InScO3 in No. 74, fixed YScO3 cell; HSE06; lowest optical phonon at the zone centre (negative if imaginary): 65.76 cm⁻¹
In4PAs2Sb in No. 115; GGA-PBEsol; volume: 29.0 Å³ per atom
Pb5HgSe3Te3 in No. 156; HSE06; theoretical band gap: 0.84 eV
Sn3Ge2S10 in P-3m1; LDA; energy of formation: -0.45 eV per atom
Sc4O4I3Br in Cm; r2SCAN+D3(BJ) (remark: without LO-TO splitting); top optical phonon: 579 cm⁻¹
Sr2PtCu in No. 160; GGA-PBEsol; bulk modulus: 28 GPa
rock salt SrO, under an applied pressure of 12 GPa; GGA-PBEsol (remark: without LO-TO splitting); top optical phonon: 267 cm⁻¹ [measured: SrO (Fm-3m) at ambient pressure: highest zone-centre phonon = 224.2 cm⁻¹ (TO mode)]
LaYGaAl in F-43m; HSE12; bulk modulus: 61 GPa